DFT results

| crystal | space group | system | measured | functional | remark | result |
|---|---|---|---|---|---|---|
| MgAl2Se4 | P-42m | neutral Mg-site vacancy, supercell of 28 atoms | - | HSE06 | doubtful | calculated largest Eg near the Fermi energy 1.398 eV |
| AgAlSSe | I212121 | - | - | r2SCAN+rVV10 | - | calculated largest Eg near the Fermi energy 2.040 eV; calculated energy gap between occupied and unoccupied states 2.040 eV |
| KScSeTe | R3m | neutral Se-site vacancy, supercell of 28 atoms | - | DD-RSH-CAM | doubtful: the moment doesn't fit the electron count, so bands are partly filled on this k-mesh | calculated largest Eg near the Fermi energy 1.092 eV; calculated energy gap between occupied and unoccupied states 0.000 eV; total magnetization of the cell 0.750 μ_B; highest spin moment of any atom 0.064 μ_B |
| La4Y2O9 | Cm | - | - | SCAN+rVV10 | - | calculated largest Eg near the Fermi energy 4.244 eV; calculated energy gap between occupied and unoccupied states 4.244 eV |
| CsHg2InTe4 | I222 | neutral Hg self-interstitial, supercell of 32 atoms | - | HSE06 | - | calculated largest Eg near the Fermi energy 2.233 eV; calculated energy gap between occupied and unoccupied states 2.233 eV |
| NaBaHfNbO6 | F-43m | substitutional Ta on the Nb site, 1 of 4 replaced | - | HSE06 | - | calculated largest Eg near the Fermi energy 3.876 eV; calculated energy gap between occupied and unoccupied states 3.876 eV |
| K2Te3 | Pnma | - | - | TASK | - | calculated largest Eg near the Fermi energy 1.171 eV; calculated energy gap between occupied and unoccupied states 1.171 eV |
| TiC2O6 | P21/c | - | - | r2SCAN | doubtful: it relaxed to a cell whose proportions differ from the given one's by over 8% | calculated largest Eg near the Fermi energy 2.315 eV; calculated energy gap between occupied and unoccupied states 2.315 eV |
| ZnN2H4Te | P21 | neutral H-site vacancy (site 1 of 4), supercell of 32 atoms | - | HSE06 | - | calculated largest Eg near the Fermi energy 2.010 eV; calculated energy gap between occupied and unoccupied states 2.010 eV; total magnetization of the cell 1 μ_B |
| Ga8P5Sb3 | Pm | neutral Ga-on-P antisite (site 4 of 5), 32-atom cell | - | HSE06 | - | calculated largest Eg near the Fermi energy 0.315 eV; calculated energy gap between occupied and unoccupied states 0.000 eV |
| Ti2PtNiSi2 | R3m | substitutional Y on the Ti site (10-fold site), 1 of 8 replaced | - | HSE06 | - | calculated largest Eg near the Fermi energy 1.190 eV; calculated energy gap between occupied and unoccupied states 0.000 eV |
| MgGeP2 | I-42d | Br substituting for P, 1 in 16 | undoped MgGeP2 (sphalerite, F-43m): band gap 2.0 eV | rev-vdW-DF2 | - | calculated largest Eg near the Fermi energy 0.700 eV; calculated energy gap between occupied and unoccupied states 0.425 eV |
| Mg2CdZnS4 | P3m1 | substitutional Al on the Cd site (site 2 of 2), 1 of 6 replaced | - | HSE06 | - | calculated largest Eg near the Fermi energy 2.317 eV; calculated energy gap between occupied and unoccupied states 0.000 eV |
| Ga7AlP4As4 | P3m1 | - | - | r2SCAN | - | calculated largest Eg near the Fermi energy 1.286 eV; calculated energy gap between occupied and unoccupied states 1.286 eV |
| HgZn5Te6 | R3 | - | - | PBEsol | - | calculated largest Eg near the Fermi energy 0.845 eV; calculated energy gap between occupied and unoccupied states 0.845 eV |
| orthorhombic potassium dihydrogen phosphate | - | substitutional Si on the P site, 1 of 4 replaced | undoped KH2PO4 (I-42d): band gap 7.0 eV (298 K) | DD-RSH-CAM | doubtful | calculated largest Eg near the Fermi energy 6.289 eV |
| Cd4SSe3 | P3m1 | - | - | DD-r2SCANH | - | calculated largest Eg near the Fermi energy 2.015 eV; calculated energy gap between occupied and unoccupied states 2.015 eV |
| InGa2P3 | Pm | substitutional Te on the P site (site 6 of 6), 1 of 12 replaced | - | HSE06 | - | calculated largest Eg near the Fermi energy 1.589 eV; calculated energy gap between occupied and unoccupied states 0.000 eV |
| In2Al2P3As | Cm | neutral Al-site vacancy (next to 4 P), supercell of 32 atoms | - | PBEsol | - | calculated largest Eg near the Fermi energy 1.121 eV; calculated energy gap between occupied and unoccupied states 0.000 eV |
| In2Si2O7 | C2/m | - | - | r2SCAN+SOC | - | calculated largest Eg near the Fermi energy 3.630 eV; calculated energy gap between occupied and unoccupied states 3.630 eV |
| MgCd4S5 | I-4m2 | - | - | HSE06 | - | calculated largest Eg near the Fermi energy 2.464 eV; calculated energy gap between occupied and unoccupied states 2.464 eV |
| Si2GeSn | I212121 | neutral Si-on-Sn antisite, 32-atom cell | - | HSE06 | - | calculated largest Eg near the Fermi energy 0.827 eV; calculated energy gap between occupied and unoccupied states 0.827 eV |
| ZnAlSiN3 | P1 | substitutional Pb on the Al site, 1 of 6 replaced | - | HSE06 | - | calculated largest Eg near the Fermi energy 1.811 eV; calculated energy gap between occupied and unoccupied states 0.942 eV; total magnetization of the cell 1 μ_B; highest spin moment of any atom 0.179 μ_B |
| LuSi2NbO8 | I-4 | - | - | HSE12 | - | calculated largest Eg near the Fermi energy 4.853 eV; calculated energy gap between occupied and unoccupied states 4.853 eV |
| MgCd4Hg3S8 | P3m1 | - | - | DSH | - | calculated largest Eg near the Fermi energy 1.736 eV; calculated energy gap between occupied and unoccupied states 1.736 eV |
| anti-ReO3 copper nitride | - | substitutional Cr on the Cu site, 2.08% Cr doping | undoped Cu3N (anti-ReO3, Pm-3m): optical gap 1.92 eV (UV-vis absorption) | HSE06 | - | calculated largest Eg near the Fermi energy 0.629 eV; calculated energy gap between occupied and unoccupied states 0.629 eV; total magnetization of the cell 5 μ_B |
| calcium stannate (CaSnO3) | P21/c | substitutional S on the O site (next to 1 Sn), 1 of 24 replaced | undoped CaSnO3 (Pnma): optical gap 4.44 eV (at an unstated temperature) | HSE06 | - | calculated largest Eg near the Fermi energy 3.431 eV; calculated energy gap between occupied and unoccupied states 3.431 eV |
| barium sulfide (BaS) | R-3m | neutral S self-interstitial, 32-atom simulation cell, +0.8% equibiaxial strain parallel to (111) | undoped BaS (rock salt, Fm-3m): band gap 3.8 eV (indirect) | HSE06 | - | calculated largest Eg near the Fermi energy 2.838 eV; calculated energy gap between occupied and unoccupied states 2.838 eV |
| Zn2MnPN4 | Fmm2 | - | - | HSE06 | - | calculated largest Eg near the Fermi energy 1.221 eV; calculated energy gap between occupied and unoccupied states 1.142 eV; highest spin moment of any atom 3.560 μ_B |
| wurtzite magnesium selenide | - | substitutional Ca on the Mg site, 1 of 18 replaced | undoped MgSe (zinc blende, F-43m): band gap 4.05 eV (300 K) | HSE06 | - | calculated largest Eg near the Fermi energy 3.598 eV; calculated energy gap between occupied and unoccupied states 3.598 eV |
| aluminum tetraoxycarbide (Al4CO4) | Cmc21 | substitutional S on the O site (site 2 of 3), 12.5% S doping | - | HSE06 | - | calculated largest Eg near the Fermi energy 2.984 eV; calculated energy gap between occupied and unoccupied states 2.984 eV |
| BaSrGa4O8 | P-31m | neutral O-site vacancy (2-fold site), supercell of 42 atoms | - | r2SCAN | - | calculated largest Eg near the Fermi energy 3.022 eV; calculated energy gap between occupied and unoccupied states 3.022 eV |